corundum V2O3 (under biaxial strain of -1% in the (10-10) plane) was studied in r²SCAN (remark: doubtful: the cells may be in different spin or electronic states, so their differences needn't come from the stated change), where its net spin moment equals 0.51 Bohr magnetons per atom.

39R-SiC was studied in PET-OMAD-S (machine-learned potential), where its volume equals 10.3 A^3/atom. When SiC (P3m1) is measured, the volume is 10.34 Å³/atom (diffraction).

A sheet of NbS2 was studied in GGA-PBEsol (remark: without LO-TO splitting), where its highest Γ-point phonon frequency equals 390 cm-1.

Within MACE-MPA-0 (machine-learned potential), intermetallic Cu2AuAl in Fm-3m is found to have a volume of 14.1 A^3/atom.

Ba2SrTi3O9 in Cmmm (+2.4% uniaxial strain along [100]) was studied in r²SCAN, where its strain energy per atom equals 6.225 meV atom⁻¹ and its uniaxial stress (tension positive) equals 6.841 GPa.

Within GGA-PBE, TaSbO5 in I4mm is found to have a lowest optical phonon frequency at Γ (imaginary shown as negative) of -152.6 cm-1.

Si4Ge2CSn in P3m1 (P3m1 ordering, 8% unlike pairs) was studied in GGA-PBEsol, where its DOS within ~0.4 eV of EF equals 0.179 states/eV per atom and its total energy minus that of the P3m1 configuration in which 31% of pairs are unlike equals -54.19 meV atom⁻¹.

bct Sn in I4/mmm (initial space group: Immm) was studied in optB88-vdW, where its DOS within ~0.2 eV of EF equals 0.536 states/eV per atom and its Fermi velocity averaged over the Fermi surface equals 15.08 10⁵ m/s.

Within PET-OMAD-S (machine-learned potential), wurtzite CdO in P6_3mc is found to have a lowest optical phonon frequency at Γ (imaginary shown as negative) of 48.16 cm-1.

the indium aluminum antimonide InAlSb2 in P3m1 was studied in GGA-PBE, where its mass density equals 4.820 g/cm3, its ⟨dNN⟩ equals 2.743 Å, its cell parameter a equals 4.531 Å, its lattice parameter c equals 7.466 Å and its mean Sb-site bond distance (CN = 4) equals 2.785 Å.

LiBiCr4O8 in Imm2 was studied in HSE, where its calculated direct band gap equals 3.432 eV and its maximum spin magnetic moment on a single atom equals 2.876 μB.

Within GGA-PBEsol, MnFe2Pd4Pt5 in Pmm2 (+2% uniaxial strain along [010]) is found to have a longest Pd–neighbour distance in the first coordination sphere of 2.762 Å and an average strain perpendicular to the loading direction of -0.710 %.

zinc-blende SnGe (external pressure of 6 GPa) was studied in LDA (remark: without LO-TO splitting), where its highest Γ-point phonon frequency equals 261 cm-1.

Within rigid-ion Morse (force field), the gadolinium oxide Gd2O3 in P-4m2 is found to have an energy per atom referenced to the Ia-3 structure of 363.1 meV atom⁻¹.

HfGeO4 in Pc (at the lattice parameters of HfZrO4) was studied in LDA, where its calculated direct band gap equals 2.823 eV.

Within r²SCAN, simple cubic Bi is found to have a mass density of 10.06 g/cm3, a ⟨dNN⟩ of 3.255 Å, a cell parameter a of 3.255 Å and a mean Bi-site bond distance (CN = 6) of 3.255 Å. Experimentally, Bi (R-3m) has a density of 9747 kg/m³.

Within MACE-MPA-0 (machine-learned potential), PbGe7 in Pmm2 is found to have a formation enthalpy of 0.10 eV atom⁻¹.

Within GGA-PBEsol, the tantalum vanadium oxide TaVO5 in I4mm (external pressure of 4 GPa) is found to have a volume of 16.5 A^3/atom. Experiment gives TaVO5 (Pnma) at ambient pressure a volume of 16.19 Å³/atom (diffraction).

Within GGA-PBE, the sodium bismuth sulfide NaBiS2 in R-3m ((0001) biaxial strain, ε∥ = +2.25%, ε⊥ = 0) is found to have a calculated direct band gap of 1.536 eV. Experiment gives NaBiS2 (alloy, Fm-3m) a band gap of 1.4 eV (nanostructure, optical absorption).

Within GGA-PBE, the potassium lanthanum titanium oxide KLaTi2O6 in Pmm2 (at the lattice parameters of KLaHf2O6) (remark: doubtful) is found to have a harmonic average of the effective mass of holes over crystal directions of 1.571 m0.

intermetallic Ta3W2Pt5 in P4/mmm (under biaxial strain of -2.25% in the (001) plane) was studied in PET-OMAD-S (machine-learned potential), where its strain energy per atom equals 26.74 meV atom⁻¹ and its average in-plane stress (σxx + σyy)/2 (tensile > 0) equals -12.71 GPa.

SiGe in P3m1 was studied in Tersoff (force field), where its stiffness matrix element C44 equals 50.52 GPa, its Hill-averaged Poisson ratio equals 0.234, its Vickers hardness predicted by an empirical model equals 8.430 GPa, its longitudinal wave speed cL in a polycrystal equals 6.393 km/s, its vt (polycrystal) equals 3.769 km/s and its Debye temperature from elastic constants equals 448.7 K.

the scandium copper gallium oxide ScCu2GaO4 in C2/m (at the lattice parameters of ScCu2InO4) was studied in GGA-PBEsol (remark: without LO-TO splitting), where its highest Γ-point phonon frequency equals 615 cm-1.

the beryllium copper oxide Be3CuO4 in Amm2 was studied in r²SCAN, where its net spin moment equals 0.13 Bohr magnetons per atom.